Calculated properties

PBEsol run on tetragonal InLiO2, (100) slab, 4.3 Å thick finished: electron affinity = 3.66 eV
LDA run on Sb4Se3Te3, freestanding sheet (remark: doubtful) finished: electron affinity = 4.53 eV
r2SCAN run on Si2CGe (I-42d), (110) surface, 8.8 Å film finished: electron affinity = 4.80 eV
PBE run on CaF2 (Fm-3m), (111) surface, 12.7 Å film finished: electron affinity = 1.42 eV
HSEsol run on Sb2S3 (R-3m), sheet, 3 layers finished: electron affinity = 5.18 eV
r2SCAN run on BiSbSe3 (Pnma), (100) surface, 11.6 Å film (remark: doubtful: the k-points may have missed a band edge, or a crossing of bands) finished: electron affinity = 4.34 eV
r2SCAN run on lithium silver fluoride (LiAgF4) (P21/c), (001) slab, 8.1 Å thick finished: electron affinity = 7.72 eV
optB88-vdW run on AgPb4O4Cl (P4/n), sheet, 2 layers finished: electron affinity = 3.05 eV
r2SCAN run on copper oxide (Cu2O) (Pn-3m), (111) slab, 4.9 Å thick finished: electron affinity = 4.28 eV [expt.: Cu2O (cuprite, Pn-3m): electron affinity = 3.1 eV (300 K, approximate value)]
PBE run on vacancy-ordered double perovskite Cl6Cs2Te, (111) slab, 12.1 Å thick finished: electron affinity = 3.59 eV
optB88-vdW run on 24H-CdI2 (P3m1), freestanding sheet, 2 monolayers finished: electron affinity = 3.99 eV
HSE06@PBE run on α-SnSe (Pnma), sheet, 2 layers finished: electron affinity = 3.39 eV [expt.: SnSe (orthorhombic (GeS-type, Pnma)): electron affinity = 4.03 eV ((100) face, photoemission plus optical absorption)]
LDA run on Cs2GeCl6 (Fm-3m), (111) surface, 17.1 Å film finished: electron affinity = 4.69 eV
PBEsol run on cadmium zinc selenide (CdZn4Se5) (I-4m2), (100) slab, 8.1 Å thick finished: electron affinity = 3.98 eV
vdW-DF-cx run on hafnium zirconium sulfide (HfZrS4) (P2/m), freestanding sheet, 1 layer thick finished: electron affinity = 5.28 eV
HSE06 run on NbPS4 (I-4), (100) slab, 8.4 Å thick (remark: doubtful: the cells may differ in a second way, such as a distortion that only some of them made, so their differences needn't come from the stated change) finished: electron affinity = 5.21 eV
PBE0@PBE run on MgZnO2 (I41/amd), (001) surface, 6.4 Å film finished: electron affinity = 2.49 eV
revPBE+D3(BJ) run on CaZn2As2 (P-3m1), (11-20) surface, 8.4 Å film finished: electron affinity = 2.71 eV
HSE06 run on tungsten molybdenum telluride (WMoTe4) (Cm), freestanding sheet, 2 monolayers (remark: doubtful) finished: electron affinity = 3.69 eV
PBEsol+D3 run on chalcopyrite CuGaS2, (110) slab, 3.8 Å thick finished: electron affinity = 3.34 eV
HSEsol run on monoclinic O2Zr, (001) slab, 8.0 Å thick (remark: doubtful: the cells may differ in a second way, such as a distortion that only some of them made, so their differences needn't come from the stated change) finished: electron affinity = 2.80 eV [expt.: O2Zr (phase not stated): electron affinity = 2.5 eV]
HSE06 run on Al2SeTe (R3m), freestanding sheet, 1 layer thick (remark: doubtful) finished: electron affinity = 3.42 eV
r2SCAN run on tin platinum sulfide (SnPtS4), freestanding sheet finished: electron affinity = 4.96 eV
PBE+D3(BJ) run on I2K4O (I4/mmm), (100) slab, 5.4 Å thick finished: electron affinity = 1.00 eV